Computed values

[HSE06] Ni2ZnAl2 [P-3m1], neutral missing Al atom (v_Al), 30-atom cell: density of states N(E) averaged over approximately E_F ± 0.4 eV = 0.336 states/eV per atom
[PET-OMat-S+D3(BJ) (machine-learned potential)] Ti3Fe5RuSi3 [Imm2]: mean atomic volume = 11.5 A^3/atom
[r²SCAN+rVV10] ZrMnZn4 [F-43m], neutral interstitial O (O_i), 24-atom cell: density of states N(E) averaged over approximately E_F ± 0.4 eV = 0.473 states/eV per atom, spin polarisation of the electronic states near the Fermi level = -22.59 %, total spin magnetic moment of the cell = 7.611 Bohr magnetons, largest local magnetic moment (spin contribution) = 3.631 Bohr magnetons
[r2SCAN] MgPb7Se8 [P-1]: length of lattice vector a = 4.304 Å, length of lattice vector b = 7.507 Å, cell parameter along the c axis = 14.28 Å
[HSEsol] K3In2Br5 [I4/mmm]: calculated energy gap = 2.43 eV
[PBEsol] Mg3Cu8Zn [Cm]: density of states N(E) averaged over approximately E_F ± 0.4 eV = 0.371 states/eV per atom
[HSE06] AgInS2 [Pna2_1]: mean atomic volume = 24.9 A^3/atom [experimental value: volume = 24.22 Å³/atom (diffraction)]
[r2SCAN] W2Si [Fddd]: mean atomic volume = 14.4 A^3/atom